- AlGaTeSe, sheet: DFT (PBE) (remark: doubtful) ionisation energy 5.3 eV
- chalcopyrite ZnSnSb₂: HSE03 calculated band gap 0.4 eV [expt.: band gap 0.4 eV (chalcopyrite, 298 K)]
- Sc₄GeTe₇ (space group P3̄m1, trigonal), antimony substituting for tellurium (site 4 of 4), 1 in 21: r2SCAN+rVV10 substitution energy 1.3 eV
- Ruddlesden-Popper Ba₂SnO₄ (space group I4/mmm, tetragonal): rigid-ion Morse (force field) average volume per atom 16 A^3/atom [expt.: volume 16.17 Å³/atom (diffraction)]
- tetragonal HfO₂(100) surface, 3.6 Å film: WC (remark: doubtful: it includes the strain energy of another functional's geometry) surface energy per unit area 1.1 J/m^2
- PdCo2Si6 (space group P-3m1), (10-11) surface, 6.2 Å film: DFT (PBE) calculated band gap 0.0 eV
- R8 Ge, substitutional aluminum dopant (site 1 of 2), 1 in 32: rSCAN (remark: doubtful: it includes the strain energy of another functional's geometry) substitution energy 0.2 eV
- HfTi₂VO₈ (space group P2, monoclinic): DFT-LDA (remark: doubtful: it includes the strain energy of another functional's geometry) formation energy -3.3 eV/atom
- Ti2NbAl5 (space group Pmm2): DFT (PBEsol) near-Fermi-level density of states (DOS, window half-width ≈ 0.4 eV) 0.550 states/eV per atom
- MoPtNi(100) surface (space group Imm2, orthorhombic), 5.4 Å film: PET-OMat-S (machine-learned potential) surface energy per unit area 2.3 J/m^2
- ilmenite-type CdSnO₃: DFT (PBEsol) cell parameter a 5.475 angstrom, lattice parameter c 14.93 angstrom, D_calc 7.173 g/cm^3, average nearest-neighbour interatomic distance 2.088 angstrom, shortest interatomic distance d_min 2.055 angstrom [expt.: a = 5.454, c = 14.968 Å (ilmenite); CdSnO3 (perovskite type, Pnma): density 7.615 g/cm³ (X-ray cell volume)]
- Y₂TeO₆(101̄1) surface (space group R3̄, rhombohedral), 19.5 Å film: DFT (PBE) ionisation energy 5.9 eV
- B11 ZrAg (space group P4/nmm): r2SCAN meta-GGA near-Fermi-level density of states (DOS, window half-width ≈ 0.4 eV) 0.523 states/eV per atom
- SnSO4, sheet: optB88-vdW ionisation energy 8.3 eV
- B20 CoSi (space group P213), neutral Si vacancy, 32-atom cell: DFT (PBE) (remark: doubtful: the moment doesn't fit the electron count, so bands are partly filled on this k-mesh) total spin moment m_s of the cell 3.573 μ_B, largest local spin magnetic moment μ_spin 0.378 μ_B
- ordered Hf₀.₄Zr₀.₆N(010) surface (space group Immm, orthorhombic), 9.1 Å film: DFT (PBEsol) surface energy per unit area 1.7 J/m^2
- ordered Zr₀.₅Ti₀.₅Se₂ (space group P2/m, monoclinic), neutral zirconium antisite on the titanium site, 24-atom cell, from the pure elements: PBE+D3(BJ) defect formation enthalpy ΔH_f -0.7 eV
- WMo2Si6 (space group C222): HSE06+D3(BJ) calculated band gap 0.4 eV
- Fe₂CoNi(110) surface (space group P4/mmm, tetragonal), 6.1 Å film: DFT-LDA (remark: doubtful: it includes the strain energy of another functional's geometry) surface energy per unit area 2.5 J/m^2
- AgInI4 (space group P2/m), sheet, 2 layers: HSE06@PBE calculated band gap 1.4 eV
- ordered Ge₀.₅Si₀.₅O₂(001) surface (space group P4̄2₁m, tetragonal), 16.7 Å film: revPBE (remark: doubtful: it includes the strain energy of another functional's geometry) surface energy per unit area 2.1 J/m^2
- ordered Sn₀.₅Ge₀.₅Se₂ (space group I4̄, tetragonal), indium substituting for tin, under +1.5% of biaxial strain in the (001) plane, 1 in 5: DFT (PBEsol) (remark: doubtful: the moment doesn't fit the electron count, so bands are partly filled on this k-mesh) calculated largest eigenvalue gap in the neighborhood of the Fermi level 1.310 eV, calculated highest occupied to lowest unoccupied eigenvalue gap 0.000 eV
- CuPt-ordered In₀.₅Al₀.₅P(112̄0) surface (space group R3m, rhombohedral), 6.1 Å film: PBE+D3(BJ) ionisation energy 5.5 eV
- NbAs₂ (space group I4/mmm, tetragonal), titanium substituting for niobium, 11.1% Ti: DFT (PBE) near-Fermi-level density of states (DOS, window half-width ≈ 0.4 eV) 0.479 states/eV per atom
- beta-Si₃N₄(0001) surface, 7.3 Å film: DFT-LDA ionisation energy 5.9 eV
- demicheleite-(Br) (BiSBr), lead substituting for bismuth, 1 in 8: r2SCAN+D3(BJ) substitution energy 0.9 eV
- zinc-blende Sn₀.₅Ge₀.₅(110) surface, 4.3 Å film, hydrogen-capped: PBE+D3(BJ) electron affinity (EA) 3.3 eV
- AlIn₅Ga₂N₆As₂ (space group Imm2, orthorhombic): r2SCAN+rVV10 (remark: doubtful: it includes the strain energy of another functional's geometry) formation energy -0.2 eV/atom
- ScTaC₂(112̄0) surface (space group R3̄m, rhombohedral), 4.8 Å film: DFT (PBE) near-Fermi-level density of states (DOS, window half-width ≈ 0.2 eV) 0.474 states/eV per atom
- YGa₂AlN₄ (space group Cmm2, orthorhombic): DFT (PBE) calculated band gap 1.6 eV
- BaCaGe2O6 (space group P4/mmm): DFT (PBEsol) cell parameter a 3.839 angstrom, lattice parameter c 7.644 angstrom, D_calc 6.172 g/cm^3, average nearest-neighbour interatomic distance 2.053 angstrom, mean separation ⟨d⟩ between calcium and its 12 closest neighbors 2.651 angstrom
- diamond cubic Si(110) surface (space group Fd3̄m, cubic), 11.5 Å film, hydrogen-capped: HSE06 hybrid DFT calculated band gap 1.6 eV [expt.: bulk Si (diamond structure, Fd-3m): band gap 1.1 eV (0 K)]